Calculated properties

Ga5Os3Y4 (Amm2, no. 38); DFT (r2SCAN); volume: 18.3 Å³ per atom
AsMgNa (R-3m, no. 166); r2SCAN+rVV10; volume: 23.0 Å³ per atom [experimental value: AsMgNa (P4/nmm): volume = 23.18 Å³/atom (diffraction)]